DFT results

At the PET-MAD-S 1.6 (machine-learned potential) level, NbCrGe [No. 189] (+4.5% uniaxial strain along [0001]) shows a volume per atom of 15 Å3/atom.

According to PBEsol, ZnSiO3 [Imm2] (+2% biaxial strain in the (010) plane) has a volume per atom of 9 Å3/atom. In the lab, unstrained ZnSiO3 (C2/c) shows a volume of 11.05 Å³/atom (diffraction).

According to PBE, TaNbSe₃ [No. 11] (at 4 GPa) has a volume per atom of 20 Å3/atom.

At the PBE level, cubic BaTiO3 [Pm-3m] (-2% biaxial strain in the (111) plane) shows a volume per atom of 13 Å3/atom. In experiments on unstrained BaTiO3 (Pm-3m), the volume is 13.14 Å³/atom (298 K, diffraction).

At the PBE level, MgCd3Zn3O7 [Cm] (+1.6% uniaxial strain along [001]) shows a volume per atom of 14 Å3/atom.

At the LDA level, Ga₄AsSb₃ [No. 160] shows a volume per atom of 26 Å3/atom.

At the PET-MAD-S 1.6 (machine-learned potential) level, Cu₁₂AlZnBi₂ [No. 187] (-0.8% uniaxial strain along [11-20]) shows a volume per atom of 14 Å3/atom.

At the EAM (force field) level, Ni₇Pt [No. 225] shows a volume per atom of 11 Å3/atom.

At the r2SCAN+rVV10 level, Sb₂Te₃ [No. 166] (-0.5% biaxial strain in the (0001) plane) shows a volume per atom of 33 Å3/atom. In experiments on unstrained Sb2Te3 (R-3m), the volume is 31.24 Å³/atom (diffraction).

According to PBEsol, calcite-type NiCO₃ has a volume per atom of 9 Å3/atom. In the lab, it shows a volume of 9.05 Å³/atom (diffraction).

At the PBE level, Ta2AuMg [Pmmm] shows a volume per atom of 18 Å3/atom.

According to PBEsol, PbSc2SnO6 [R32] has a volume per atom of 13 Å3/atom.

At the LDA level, In3Ga2P3As2 [Imm2] shows a volume per atom of 24 Å3/atom.

At the LDA level, TiSn2Se6 [R-3] shows a volume per atom of 23 Å3/atom.

According to GFN1-xTB (tight binding), PbSe [No. 139] has a volume per atom of 26 Å3/atom. Experimentally, PbSe (Fm-3m) has a volume of 28.71 Å³/atom (diffraction).

At the PBEsol level, BaCaTi₂O₆ [No. 38] shows a volume per atom of 12 Å3/atom.

At the PBEsol level, Ta₂CSi [No. 166] shows a volume per atom of 14 Å3/atom.

According to PET-MAD-S 1.6 (machine-learned potential), Al₃InN₄ [No. 215] has a volume per atom of 12 Å3/atom.

According to SevenNet-l3i5 (machine-learned potential), Sr₃GaNbO₇ [No. 107] has a volume per atom of 14 Å3/atom.

At the PET-MAD-S 1.6 (machine-learned potential) level, Na4SbNbAs4 [I222] shows a volume per atom of 28 Å3/atom.

According to SevenNet-l3i5 (machine-learned potential), CuBi [No. 194] has a volume per atom of 22 Å3/atom.

At the PBE+U level, EuPd₂Sb₂ [No. 129] shows a volume per atom of 24 Å3/atom.

According to r2SCAN+rVV10, Sr2SnGeF8 [P4mm] has a volume per atom of 15 Å3/atom.

According to rev-vdW-DF2, Ga₂NP [No. 187] has a volume per atom of 18 Å3/atom.